crystal; space group; system; method; remark; result; measured
Sn₆C₅Ge; #156; B-on-C substitution (site 5 of 5), 1 in every 15 substituted; r²SCAN+rVV10; -; "lattice constant a 3.644 angstrom; c-axis length 18.48 angstrom; average nearest-neighbor distance at the 4-coordinate dopant site 2.222 angstrom; relative change in mean atomic volume 0.443 %"; -
CoPd₂Ni₃ intermetallic; #38; -; MACE-MPA-0 (machine-learned potential); without LO-TO splitting; highest optical phonon frequency at Γ 239 cm^-1; -
KSrCO₃F; #187; -; PBEsol; -; V/N 15.9 Å³/atom; volume 16.07 Å³/atom (293 K, diffraction)
SnSi₂N₄; #11; (010) facet, 6.1 Å thick film; PBEsol+D3(BJ); -; EA 5.06 eV; -
Cu3Al2; -; (001) film, about 8 Å thick ({210} on the underlying cubic axes), with In for the outermost Al; PBEsol; -; near-Fermi-level density of states (DOS, window half-width ≈ 0.2 eV) 0.424 states/eV per atom; -
In₂SeS; #156; freestanding sheet, 1-layer; optB88-vdW; doubtful; EA 4.77 eV; -
YbScSi2; Amm2; under +0.75% of biaxial strain in the (100) plane (on the ordered crystal's own axes); PBE; doubtful; lattice constant a 3.734 angstrom; -
hafnium zirconium oxide (HfZr₃O₈); #38; neutral vacancy on the O sublattice (site 3 of 6), relative to the pure elements, supercell of 24 atoms; PBE; doubtful: it includes the strain energy of another functional's geometry; formation energy 6.04 eV; -
Bi₂Sb₂Se₃TeS₂; #6; -; PET-MAD-S 1.6+D3(BJ) (machine-learned potential); -; V/N 28.0 Å³/atom; -
HfPtGe2; Pmn21; (100) surface, 7.7 Å film; PBE; -; "avg. NN distance r_NN 2.614 angstrom; vertical distance between the film's topmost and bottommost nuclei 6.224 angstrom; shortest interatomic distance 2.460 angstrom"; -
zinc-blende boron monophosphide; -; (110) facet, 4.8 Å thick film; LDA; -; "avg. NN distance r_NN 1.906 angstrom; vertical distance between the film's topmost and bottommost nuclei 3.494 angstrom; shortest interatomic distance 1.898 angstrom"; -
Si₂CGe; #160; neutral C-on-Si antisite (next to 1 C), 28-atom supercell; LDA; -; near-Fermi-level density of states (DOS, window half-width ≈ 0.4 eV) 0.069 states/eV per atom; -
BaSr intermetallic; #65; -; MACE-MPA-0 (machine-learned potential); -; V/N 58.3 Å³/atom; -
magnesium zinc selenide (Mg₅Zn₂Se₇); #71; -; LDA; -; V/N 19.5 Å³/atom; -
CsSbO₂; #15; (001) facet, 9.4 Å thick film; PBEsol; -; surface energy 0.29 J/m²; -
niobium nitride (Nb₂N₃); #164; (101̄0) facet, 10.4 Å thick film; r2SCAN; -; surface energy 2.11 J/m²; -
HfTiO₄ (hafnium titanate); #12; (100) facet, 12.1 Å thick film; PBEsol; -; EA 4.36 eV; -
MgAu2Al; P63/mmc; (10-10) surface, 7.6 Å film; r²SCAN+D3(BJ)-ATM; -; E_vac − E_F 4.36 eV; -
AgCu intermetallic; #12; -; r2SCAN; -; V/N 14.4 Å³/atom; -
SiC (carborundum); #44; neutral vacancy on the Si sublattice, in-plane strain: -3% biaxial, plane: (110), cell size: 32 atoms, μ_C at the C-rich limit; WC; doubtful: it includes the strain energy of another functional's geometry; formation energy 7.56 eV; -
OsSe₂ (osmium diselenide); -; (001)-oriented slab, thickness ≈ 9 Å; PBE; -; theoretical bandgap energy 0.28 eV; -
Pt₃Se₄S₂; #146; freestanding sheet, 1-layer; r²SCAN+D3(BJ)-ATM; doubtful; E_vac − E_VBM 5.96 eV; -
CaCd2As2; P-3m1; -; PBE; -; V/N 24.8 Å³/atom; volume 23.99 Å³/atom (diffraction)
tungsten molybdenum silicide (W₂MoSi₆); #69; (100) facet, 9.1 Å thick film; PBE; -; "avg. NN distance r_NN 2.537 angstrom; vertical distance between the film's topmost and bottommost nuclei 6.923 angstrom; shortest interatomic distance 2.512 angstrom"; -
MnSe₂ (manganese diselenide); #205; (001) facet, 11.6 Å thick film; PET-OMat-S (machine-learned potential); not the ground state; surface energy 0.58 J/m²; -
In₂BrI; #38; (010) facet, 9.3 Å thick film; LDA; -; E_vac − E_VBM 5.18 eV; -
hafnium titanium vanadium nitride (HfTiVN₃); #164; Zr-on-Ti substitution, 25% Zr-doped; rSCAN; -; near-Fermi-level density of states (DOS, window half-width ≈ 0.4 eV) 0.515 states/eV per atom; -
tungsten molybdenum selenide (WMoSe₄); #12; freestanding sheet, 2 monolayers; PBE+D3(BJ); -; harmonic mean of the directional hole effective masses 1.256 m_e; -
MgHg2; -; (001) film, about 14 Å thick (on the ordered crystal's own axes); PBEsol; -; "lattice constant a 3.302 angstrom; b 11.37 angstrom; avg. NN distance r_NN 2.914 angstrom; distance between the outermost atomic planes 12.11 angstrom"; -
baddeleyite-type TaNO; -; (001) facet, 5.1 Å thick film; SevenNet-0+D3(BJ) (machine-learned potential); -; surface energy 1.71 J/m²; -
manganese ruthenium oxide (MnRuO₃); #161; -; LDA; doubtful: it includes the strain energy of another functional's geometry; E_f -1.47 eV atom⁻¹; -
bcc elemental iron; -; (111) facet, 4.9 Å thick film; revPBE; -; "near-Fermi-level density of states (DOS, window half-width ≈ 0.2 eV) 1.246 states/eV per atom; spin polarization ratio near the Fermi energy -20.63 %; largest on-site spin moment 2.807 Bohr magnetons"; -